Calculated properties

## Mg2SiO4 (Fd-3m), -2.4% biaxial strain in the (001) plane
optB88-vdW results
E_strain: 12.53 meV/atom
average in-plane stress (σxx + σyy)/2 (tensile > 0): -9.542 GPa

## tetragonal LiGaO2 (I-42d, tetragonal)
HSEsol results
calculated band gap: 4.91 eV
experimental value: LiGaO2 (Pna21): band gap 5.6 eV (powder, optical band gap)

## trigonal ordered Mg0.125Cd0.5Hg0.375Te (P3m1, trigonal)
PBEsol results
single-crystal elastic constant C44: 10.78 GPa
Poisson's ratio νH in the Hill approximation: 0.355
polycrystalline longitudinal elastic wave velocity vl: 3.014 km/s
aggregate shear-wave velocity VS: 1.430 km/s
θD from elastic constants: 147.5 K

## Ba2CaPbS4 (P2/m)
r²SCAN results
remark: without LO-TO splitting
highest Γ-point phonon frequency: 246 cm^-1

## orthorhombic TeO2 (Fdd2, orthorhombic), sheared by +4.5% between the [100] and [010] axes
revTPSS results
calculated lowest direct band-gap energy E_dir: 3.941 eV
experimental value: unstrained TeO2 (alpha-TeO2 (paratellurite), P41212): smallest direct gap 3.79 eV (powder, diffuse reflectance spectroscopy)

## Cs2NaAsBrCl5 (I4mm)
r2SCAN+D3(BJ) results
remark: doubtful: it includes the strain energy of another functional's geometry
formation energy from the elements: -1.73 eV atom⁻¹

## orthorhombic ordered Sn0.2Ge0.8 (Imma, orthorhombic), -1.2% equibiaxial strain in (100)
r²SCAN results
longest Sn bond length in the first coordination shell: 2.604 Å
εzz (z normal to the (100) plane): 0.679 %

## tetragonal BaPtTe (I4_1md, tetragonal)
WC results
D(E) averaged from about 0.2 eV below to about 0.2 eV above EF: 0.089 states/eV per atom

## IrSnTe4 (C2/m), +4.5% uniaxial strain along [001], other dimensions held
r2SCAN+SOC results
D(E) averaged from about 0.2 eV below to about 0.2 eV above EF: 0.399 states/eV per atom

## hexagonal TiNbAl (P6_3/mmc, hexagonal)
HSE06 results
wavenumber of the lowest-lying optical phonon at the Brillouin zone centre (negative if imaginary): 127.2 cm^-1

## orthorhombic ordered Mg0.2Hg0.4Zn0.4Se (Imm2, orthorhombic)
PBEsol+D3(BJ)+U results
reciprocal of the direction-averaged inverse hole effective mass: 0.148 m₀

## fluorite-type AuIn2
HSE06 results
D(E) averaged from about 0.2 eV below to about 0.2 eV above EF: 0.304 states/eV per atom
mean magnitude of the group velocity on the Fermi surface: 13.86 10⁵ m/s

## cubic Cu3SbS4 (P-43m, cubic)
HSE06 results
V/N: 19.7 A^3/atom
experimental value: Cu3SbS4 (I-42m): volume 19.55 Å³/atom (diffraction)

## rhombohedral Mg2In2O5 (R3m, rhombohedral), +1.5% [0001] uniaxial strain
PBEsol results
wavenumber of the lowest-lying optical phonon at the Brillouin zone centre (negative if imaginary): 62.20 cm^-1
average high-frequency dielectric constant: 4.101
mean long-wavelength refractive index: 2.025
birefringence n∥ − n⊥ relative to the optic axis: -0.054

## NiAs-type IrSn, external pressure of 6 GPa
r²SCAN results
wavenumber of the lowest-lying optical phonon at the Brillouin zone centre (negative if imaginary): 112.4 cm^-1

## Ga4CO4 (I-4)
SevenNet-l3i5+D3(BJ) (machine-learned potential) results
single-crystal elastic constant C44: 66.77 GPa
Poisson's ratio νH in the Hill approximation: 0.320
polycrystalline longitudinal elastic wave velocity vl: 5.656 km/s
aggregate shear-wave velocity VS: 2.908 km/s
θD from elastic constants: 410.6 K

## monoclinic GeSn2Se6 (C2/m, monoclinic)
SCAN+rVV10 results
V/N: 25.5 A^3/atom

## fcc Cu, +0.5% equibiaxial strain in (110)
r2SCAN+D3(BJ) results
D(E) averaged from about 0.2 eV below to about 0.2 eV above EF: 0.282 states/eV per atom
mean magnitude of the group velocity on the Fermi surface: 11.46 10⁵ m/s
ħω_p (directional average): 9.339 eV
mean ρ0 × λ over crystal directions: 6.489 10⁻¹⁶ Ω m²
E_strain: 0.580 meV/atom
average in-plane stress (σxx + σyy)/2 (tensile > 0): 1.569 GPa
experimental value: unstrained Cu (Fm-3m): plasma energy 9.3 eV (optical constants)

## V7Pt (I4/mmm)
r²SCAN results
remark: without LO-TO splitting
highest Γ-point phonon frequency: 322 cm^-1

## tetragonal Cs2MnCl4Br2 (I4/mmm, tetragonal)
PET-OMat-S (machine-learned potential) results
V/N: 33.9 A^3/atom

## tetragonal CoAuP (P4/nmm, tetragonal)
N12 results
remark: doubtful: it relaxed to a cell whose proportions differ from the given one's by over 8%; without LO-TO splitting
highest Γ-point phonon frequency: 387 cm^-1

## trigonal In2GeSTe2 (P3m1, trigonal)
LDA results
remark: without LO-TO splitting
highest Γ-point phonon frequency: 179 cm^-1

## tetragonal ordered AlP0.8As0.2 (I-4m2, tetragonal)
DD-RSH-CAM results
calculated band gap: 2.38 eV

## monoclinic Ca2AlF8 (C2/m, monoclinic), sheared by +4.5% between the [100] and [010] axes
SevenNet-0 (machine-learned potential) results
wavenumber of the lowest-lying optical phonon at the Brillouin zone centre (negative if imaginary): 73.13 cm^-1